According to LDA, InAlO3 [R32, rhombohedral] has an electron effective mass m* of 0.27 m_e.
At the LDA level, NiPt [R-3m, rhombohedral] shows a DOS near E_F (about ±0.2 eV) of 1.593 states/eV per atom, an average Fermi velocity of 3.240 10⁵ m/s, an electron spin polarization in an energy window around E_F of -58.40 % and a largest atomic spin magnetic moment of 0.739 μ_B. In the lab, Ni0.5Pt0.5 (alloy, Fm-3m) shows an ordered moment of 0.28 μB (for Ni, magnetic diffuse neutron scattering).
According to PBEsol, PbSnSeTe [R3m, rhombohedral] (under biaxial strain of -3.6% in the (0001) plane, other dimensions fixed) has an E(ε) − E(0) of 29.25 meV/atom and an average in-plane stress (tensile positive) of -4.715 GPa.
According to LDA, a 2D sheet of ordered AlSe0.5S0.5 (both in-plane lattice constants changed by +2%) has a conduction band minimum below the vacuum level of 4.1 eV.
At the rev-vdW-DF2 level, ordered W0.5Mo0.5Se0.75Te1.25 [P3m1, trigonal] (uniaxial [0001] strain of +1%) shows an electron effective mass m* of 0.46 m_e.
At the PBEsol level, NaInTe2 [I4/mcm] (at 1 GPa) shows an electron effective mass m* of 0.20 m_e.
At the r2SCAN level, TaCrP8 [C2, monoclinic] (-1% isotropic strain within the (001) plane) shows a DOS near E_F (about ±0.2 eV) of 0.237 states/eV per atom.
At the PBE+D3(BJ) level, trigonal Se (uniaxial [0001] strain of +1%) shows a mean atomic volume of 24 Å^3/atom. In experiments on unstrained Se (P3121), the volume is 27.26 Å³/atom (diffraction).
At the PBE+D3(BJ) level, BiSeI [Pnma, orthorhombic] shows an electron effective mass m* of 0.27 m_e.
At the PBE+D3(BJ) level, TiSnS4 [P-3m1, trigonal] (-1.6% isotropic strain within the (0001) plane) shows an E(ε) − E(0) of 5.863 meV/atom and an average in-plane stress (tensile positive) of -2.818 GPa.
According to r2SCAN, Pb4Si3C [P3m1] (remark: doubtful: it includes the strain energy of another functional's geometry) has a ΔE_f of 0.8 eV per atom.
According to r2SCAN, Ca2Ti2MnO8 [C2/m] (+1% biaxial strain in the (001) plane) has a largest atomic spin magnetic moment of 2.497 μ_B.